[r2SCAN+U+rVV10] NiSO4 (#63): relative weight of four-phonon processes in the scattering of heat-conducting phonons at room temperature (r2SCAN+U Boltzmann transport) = 6.4 %, phonon mean free path at 50% cumulative lattice thermal conductivity at room temperature (BTE, r2SCAN+U) = 31.2 nm
[r2SCAN+U] V4CaO10 (#2), temperature: 300 (remark: without scattering by spins): lattice thermal conductivity along the most conductive direction at room temperature (BTE, r2SCAN+U) = 5.99 W/m·K, average lattice thermal conductivity of the isotopically pure crystal at room temperature (BTE, r2SCAN+U) = 4.43 W/m·K, BTE-calculated LTC along the a axis at room temperature using r2SCAN+U = 5.99 W/m·K, r2SCAN+U phonon thermal conductivity in the b direction at room temperature from the Boltzmann transport equation = 2.37 W/m·K, κL along c at room temperature (r2SCAN+U, phonon BTE) = 4.92 W/m·K
[r2SCAN+rVV10] Ta5Ge3B (P63/mcm): volumetric mass density = 13.92 g/cm^3, energy above the convex hull of competing phases = 9 meV/atom, cohesion energy = 7.21 eV/atom, electronic DOS g(EF) = 0.42 per eV per atom
[r2SCAN+rVV10] Cd4HgS5 (#160): bulk modulus B0 = 63 GPa
[r2SCAN meta-GGA] Zr5N2 (#12): minimum over directions of the r2SCAN phonon-limited resistivity ρ at room temperature = 138.24 micro-ohm cm, r2SCAN electrical resistivity anisotropy ratio (max/min) = 2.03, ρph(77 K) from Ziman's formula with r2SCAN = 23.26 micro-ohm cm, r2SCAN phonon-limited TCR at room temperature = 0.387 % per K, τ_Drude (300 K, r2SCAN) = 7.4 fs, intraband plasma energy at the r2SCAN level = 1.92 eV
[r2SCAN meta-GGA] Ti3Zr (#191): volumetric mass density = 5.13 g/cm^3, energy above the convex hull of competing phases = 34 meV/atom, cohesion energy = 4.90 eV/atom, electronic DOS g(EF) = 0.76 per eV per atom
[r2SCAN meta-GGA] InCu4Gd (#216): highest magnetic moment on any atom = 7.06 Bohr magnetons, saturation magnetic polarisation Js = 0.00 T, magnitude of the spin polarization at the Fermi level = 0.00 %, energy change from FM to the most stable non-FM ordering = -7 meV per magnetic atom [expt.: ordered moment 6.9 μB (for Gd, 2 K, hot-neutron powder diffraction)]
[G0W0@r2SCAN, with spin-orbit coupling where it matters, averaged at 300 K, over all directions] α-NbO2 (I41/a): average electron effective mass me* from G0W0 = 2.14 m0
[r2SCAN meta-GGA] Pd2Se (#62), (301) surface: E_surf = 0.6 J/m2
[r2SCAN+rVV10] As2TeSe2 (C2/m): volumetric mass density = 5.55 g/cm^3, energy above the convex hull of competing phases = 2 meV/atom, cohesion energy = 2.90 eV/atom
[r2SCAN meta-GGA] CoFe2B2 (#65), (010) surface: E_surf = 2.7 J/m2
[r2SCAN+DMFT at 600 K with no U on the anions, paramagnetic, from the conductivity under 0.5 eV] SrNiO3 (Pm-3m): effective plasma frequency ωp from the DMFT optical spectral weight below 0.5 eV = 4.69 eV
[Boltzmann equation in the hybrid HSE06+D3] chalcopyrite-type ZnGeP2, temperature: 300: direction-averaged lattice thermal conductivity κ_lat at room temperature from the HSE06 phonon BTE = 48.74 W/m·K, lattice thermal conductivity along the least conductive direction at room temperature (BTE, HSE06) = 48.73 W/m·K, lattice thermal conductivity anisotropy ratio κ_max/κ_min at room temperature (BTE, HSE06) = 1.00, HSE06 mean relative line width of the phonon modes at room temperature from the Peierls-Boltzmann equation = 0.57 %, relative coherence contribution to the lattice thermal conductivity at room temperature (BTE, HSE06) = 0.41 % [expt.: thermal conductivity 36 W/(m K) (chalcopyrite, single crystal)]
[r2SCAN meta-GGA] InAg2BSe4 (#82), (110) surface: E_surf = 0.3 J/m2
[r2SCAN+D4] ZrGeTe4 (Cmc21): bulk modulus B0 = 25 GPa
[Boltzmann equation in r2SCAN] CuAg2SbS4 (#121) (remark: without scattering by electrons): lattice thermal conductivity anisotropy κ_max/κ_min at room temperature (r2SCAN) = 1.54, minimum over directions of the r2SCAN lattice thermal conductivity (LTC) at room temperature = 0.67 W/m·K, BTE-calculated mean phonon thermal conductivity κph at room temperature using the r²SCAN functional = 0.92 W/m·K
[r2SCAN meta-GGA] hexagonal TaB2: modulus of elasticity in shear = 205 GPa, elastic modulus (E) = 507 GPa [expt.: shear modulus 228 GPa (powder), Young's modulus 550 GPa]
[DFT (PBEsol)] VSb3O7 (P-1): formation energy from the elements = -1.7 eV/atom
[Boltzmann equation in the hybrid HSE06, with Ca's mass set to 7] Ca2Si5N8 (#9), temperature: 300, mass of: Ca, mass: 7.0: average lattice thermal conductivity at room temperature from the Boltzmann transport equation (HSE06, mass of one element changed) = 11.75 W/m·K, largest principal value of the HSE06 BTE lattice thermal conductivity tensor at room temperature after mass substitution on one element = 14.06 W/m·K, lattice thermal conductivity along the least conductive direction at room temperature (BTE, HSE06, atomic mass of one element changed) = 9.94 W/m·K, phonon thermal conductivity anisotropy (highest/lowest direction) at room temperature from the Boltzmann equation in HSE06, with mass substitution on one element = 1.41, average κL without isotope scattering at room temperature (HSE06 BTE, one element's mass modified) = 11.78 W/m·K, average fractional linewidth Γ/ω at room temperature from the HSE06 phonon BTE with a fictitious mass for one atomic species = 1.14 %
[r2SCAN+rVV10] AgZn2GaTe4 (Cm): κph,a (300 K, r2SCAN BTE) = 2.07 W/m·K, lattice contribution to the thermal conductivity along b at room temperature (Boltzmann transport, r2SCAN meta-GGA) = 3.02 W/m·K, c-axis phonon thermal conductivity κph at room temperature (Boltzmann transport equation, r²SCAN meta-GGA) = 1.98 W/m·K, Λ50 at room temperature (phonon BTE, r2SCAN) = 19.6 nm, isotopically pure average lattice thermal conductivity at room temperature (r2SCAN, BTE) = 2.37 W/m·K, four-phonon scattering fraction for heat-carrying modes at room temperature from the Boltzmann transport equation with r2SCAN = 22.0 %
[r2SCAN meta-GGA] LiNbO3-type SnZnO3 (#161): volumetric mass density = 6.86 g/cm^3, energy above the convex hull of competing phases = 32 meV/atom, cohesion energy = 4.39 eV/atom
[DD-r2SCANH with spin-orbit coupling] Sr2Zn2As3 (C2/m): calculated VBM–CBM gap = 0.7 eV
[r2SCAN meta-GGA] MnCoLa2O6 (#12): integrated intensity of the strongest infrared band = 1431 km/mol per formula unit, ΣI_IR/V (all modes) = 87.73 km/mol per Å³, relative contribution of the strongest band to the total infrared intensity = 14 %, highest Γ-point phonon frequency without LO–TO splitting = 631 cm^-1 [expt.: MnCoLa2O6 (P21/c): highest zone-centre phonon 642 cm⁻¹ (polycrystal, 295 K, Raman)]
[r2SCAN meta-GGA] Al2Mo3C (#213): modulus of elasticity in shear = 91 GPa, elastic modulus (E) = 241 GPa
[HSE06 hybrid DFT] brownmillerite Sr2In2O5 (Ima2): formation energy from the elements = -2.2 eV/atom
[HSE06 hybrid DFT] TaSb3O8 (#7): calculated VBM–CBM gap = 3.5 eV
[Boltzmann equation in r2SCAN, with Sr's mass set to 40.1] SrLi2SiO4 (#121), temperature: 300, mass of: Sr, mass: 40.1: average lattice thermal conductivity at room temperature (BTE, r2SCAN) with the atomic mass of one element changed = 6.69 W/m·K, largest eigenvalue of κ_lat (r2SCAN, phonon BTE, T = 300 K, one element's mass altered) = 7.33 W/m·K, lowest directional κL at room temperature (r2SCAN, phonon BTE, mass of one element altered) = 5.40 W/m·K, r2SCAN-BTE phonon thermal conductivity anisotropy factor (highest/lowest direction) at room temperature after changing the atomic mass of one element = 1.36, orientationally averaged lattice thermal conductivity κl at room temperature with monoisotopic elements and mass substitution on one species (Peierls–Boltzmann equation, r2SCAN) = 6.74 W/m·K, average phonon linewidth-to-frequency ratio at room temperature from the r2SCAN Boltzmann transport equation with the mass of one element modified = 2.26 %
[r2SCAN, with independent particles] Fe7Ni5 (Cmmm): k_film(193 nm) = 1.66, film refractive index at 193 nm = 1.06
[Boltzmann equation in r2SCAN+rVV10] KGe3As3 (#62): wave-like tunneling fraction of the lattice thermal conductivity at room temperature from the Boltzmann transport equation with r2SCAN = 4.19 %, ratio of κL in the most conductive direction to that in the least conductive at room temperature (Boltzmann transport, r²SCAN) = 13.08, lowest principal lattice thermal conductivity at room temperature from the phonon Boltzmann equation with r2SCAN force constants = 0.42 W/m·K, r2SCAN BTE mode-averaged phonon linewidth normalized by frequency at room temperature = 1.32 %, isotropically averaged lattice contribution to the thermal conductivity at room temperature (vdW-corrected r2SCAN) = 2.4 W/m·K
[r2SCAN meta-GGA] YSbO4 (P4/nbm): net spin moment = 0.0 Bohr magnetons per atom
[r2SCAN meta-GGA] TaTi5C6 (#12): volumetric mass density = 6.61 g/cm^3, energy above the convex hull of competing phases = -3 meV/atom, cohesion energy = 7.40 eV/atom, electronic DOS g(EF) = 0.18 per eV per atom
[r2SCAN+U] FeCu4La4BaO13 (#83): volume = 13 A^3/atom